Computed values

Compound, Symmetry, Case, Method, Remark, Result, experimental value
Nb3TiMo4, P4/mmm, -, rMS-RPBEl, -, "near-Fermi-level density of states (DOS, window half-width ≈ 0.2 eV) 0.925 states/eV per atom", -
Pt2Al3, P-3m1, -, DFT-r2SCAN, -, "near-Fermi-level density of states (DOS, window half-width ≈ 0.2 eV) 0.164 states/eV per atom; directionally averaged bare plasma frequency 5.539 eV; unscreened plasma energy in the basal plane 6.067 eV; ω_p ∥ c 4.292 eV; orientationally averaged ρλ figure of merit 17.30 10⁻¹⁶ Ω m²; ρ_0λ within the basal plane 14.40 10⁻¹⁶ Ω m²", -
BaGeF6, Fm-3m, on the lattice of BaSnF6, DFT-r2SCAN, without LO-TO splitting, maximum zone-center phonon frequency (no LO-TO splitting) 594 cm-1, -
BaLa2O2, I4/mmm, -, DFT-r2SCAN, -, formation energy from the elements -2.41 eV/atom, -
ZrPtIn5, P4/mmm, -, DFT-PBEsol, -, C33 124.9 GPa; C44 23.78 GPa; Poisson's ratio (Voigt–Reuss–Hill average) 0.373; longitudinal wave velocity of the polycrystalline aggregate 3.667 km/s; shear sound speed (polycrystalline) 1.653 km/s; θ_D^el 198.8 K, -
LaAgCdSb2, P3m1, -, DFT-PBEsol, -, lowest zone-centre optic mode frequency (negative when imaginary) 42.15 cm-1, -
HfSe, P63/mmc, on the lattice of TiSe, DFT-PBEsol, without LO-TO splitting, maximum zone-center phonon frequency (no LO-TO splitting) 282 cm-1, -
cubic TiS2, Fd-3m, -, GFN1-xTB (tight binding), -, volume per atom 18.8 Å3/atom, TiS2 (C2/m): volume = 39.12 Å³/atom (diffraction)